Computed values

PBE+U gives Mn2HfO4 (P4_122) a volume of 13 Å³/atom.
PBE predicts that Ca4PdO6 (R-3c) (biaxial ε_∥ = -3.6%, (0001) plane) has a volume of 12 Å³/atom.
MACE-MPA-0 (machine-learned potential) gives InGaSb2 (P3m1) (under uniaxial strain of -3.6% in the [11-20] direction) a volume of 32 Å³/atom.
MACE-MPA-0 (machine-learned potential) gives Ga5AlP5As (Cm) (biaxial ε_∥ = +1%, (001) plane) a volume of 21 Å³/atom.
r²SCAN predicts that B1 strontium selenide has a volume of 31 Å³/atom. When it is measured, the volume is 30.23 Å³/atom (diffraction).
r2SCAN+D3(BJ) predicts that WMo3S2Se6 (Cm) has a volume of 20 Å³/atom.
PBEsol gives Pb2SnSeTe2 (Imm2) (biaxial ε_∥ = -0.8%, (010) plane) a volume of 30 Å³/atom.
r²SCAN gives InGa2AlO6 (R3) a volume of 10 Å³/atom.
PBEsol gives fcc elemental silver a volume of 17 Å³/atom. As measured, it has a volume of 17.06 Å³/atom (diffraction).
CHGNet 0.3.0 (machine-learned potential) gives Sr2ZrNbO6 (I4/m) (biaxial ε_∥ = +1.2%, (100) plane) a volume of 14 Å³/atom.
MACE-MPA-0 (machine-learned potential) predicts that HfNiSi4 (R-3m) has a volume of 16 Å³/atom.
rev-vdW-DF2 predicts that MoZrSe4 (P-6m2) has a volume of 23 Å³/atom.
PBEsol gives Pt8GeSi3 (P2/m) (+1% biaxial strain in the (001) plane) a volume of 16 Å³/atom.
GFN1-xTB (tight binding) predicts that Al5P4As (I-4m2) has a volume of 21 Å³/atom.
PBEsol gives Sn2CGe (Pm) (at 6 GPa) a volume of 18 Å³/atom.
PBE predicts that SiSnGe2O8 (Cmmm) has a volume of 10 Å³/atom.
SevenNet-l3i5 (machine-learned potential) gives Mn4FeNiB4 (C2/m) a volume of 9 Å³/atom.
PBE predicts that Al4Ga2PNAs4 (C222) has a volume of 20 Å³/atom.
rev-vdW-DF2 predicts that HgSnS2 (P-6m2) has a volume of 31 Å³/atom.
PBEsol predicts that Al3Nb3N8 (Pm) has a volume of 13 Å³/atom.
RPBE predicts that α′-CoFe has a volume of 12 Å³/atom. Experiment gives it a volume of 11.66 Å³/atom (diffraction).
MACE-MPA-0 (machine-learned potential) gives Pb2ZrHfO6 (P4mm) a volume of 15 Å³/atom.
LDA predicts that rhombohedral Bi (R-3m) has a volume of 33 Å³/atom. Experimentally, it has a volume of 35.38 Å³/atom (diffraction).
PBE predicts that RuRh (C2/m) (+0.8% biaxial strain in the (100) plane) has a volume of 14 Å³/atom.
rev-vdW-DF2 predicts that TiSn2S5Se (P3m1) (under uniaxial strain of +2.25% in the [0001] direction) has a volume of 23 Å³/atom.
GFN1-xTB (tight binding) predicts that Ti2CN (R-3m) has a volume of 10 Å³/atom.
PET-OMAD-S (machine-learned potential) predicts that hafnium germanate (HfGeO4) (P-4m2) (20 GPa) has a volume of 10 Å³/atom. As measured, HfGeO4 (I41/a) at ambient pressure has a volume of 10.34 Å³/atom (diffraction).
PBEsol gives CdSnHg2Se4 (Pmmm) (-4.5% biaxial strain in the (001) plane) a volume of 23 Å³/atom.
PBEsol predicts that cubic perovskite cesium lead trifluoride (under uniaxial strain of -1% in the [001] direction) has a volume of 22 Å³/atom. In experiments on unstrained CsPbF3 (Pm-3m), the volume is 22.12 Å³/atom (diffraction).
MACE-MPA-0+D3(BJ) (machine-learned potential) gives HfSi3O8 (Immm) a volume of 9 Å³/atom.
PET-OMat-S (machine-learned potential) gives ZrTa2IrSi4 (Pm) a volume of 16 Å³/atom.
GFN1-xTB (tight binding) gives Ga3AlN4 (P-43m) (+3% biaxial strain in the (110) plane) a volume of 13 Å³/atom.